First-principles data

* Be4CuAl [F-43m], -1.5% (110) biaxial strain: DFT-PBE density of states within about 0.2 eV of the Fermi level 0.137 states/eV per atom, energy relative to the unstrained cell 4.381 meV/atom, mean in-plane stress, positive in tension -4.904 GPa
* ordered In0.5Ga0.5S0.75Se0.25 [P3m1], +0.5% (0001) biaxial strain: PBE+D3(BJ) strain normal to the (0001) plane -0.294 %
* ordered In1.5Al0.5NAs [C2]: DFT-r2SCAN formation energy -0.35 eV/atom
* Al7Ga2P3As6 [Cm], -1.5% strain applied along the [100] axis: GLLB-SC calculated band gap 2.19 eV
* Mn3Co3Pt2 [P-4m2], -0.5% strain applied along the [001] axis: DFT-PBE density of states within about 0.2 eV of the Fermi level 1.475 states/eV per atom, spin polarisation near the Fermi level -7.52 %, largest spin moment on one atom 3.245 μB, energy relative to the unstrained cell 0.110 meV/atom, uniaxial stress, positive in tension -0.576 GPa
* γ-TiCu, +1.5% (001) biaxial strain: EAM (force field) volume 15.0 Å³/atom; vs expt.: unstrained TiCu (P4/nmm): volume = 14.22 Å³/atom (diffraction)
* Ca2PbSn5 [Pmmm]: DFT-PBEsol bulk modulus 49 GPa
* MgCdZnO3 [P3m1], under uniaxial strain of +4.5% in the [0001] direction, other dimensions fixed: DFT-PBE calculated band gap 0.41 eV
* PdPtSi2 [Pmc21]: SCAN density of states within about 0.2 eV of the Fermi level 0.241 states/eV per atom
* B1 HfC, +2% (001) biaxial strain: PBE+SOC density of states within about 0.2 eV of the Fermi level 0.136 states/eV per atom
* AlN [Fm-3m]: BLYP shear modulus (Hill average) 195.8 GPa, Young's modulus (Hill average) 454.7 GPa, energy relative to the wurtzite structure 292.3 meV/atom; vs expt.: AlN (P63mc): shear modulus = 135 GPa (isotropic average of measured elastic constants); AlN (hexagonal, P63mc): Young's modulus = 345 GPa
* Pb6S5Se [C2/m]: PET-OMat-S (machine-learned potential) volume 27.6 Å³/atom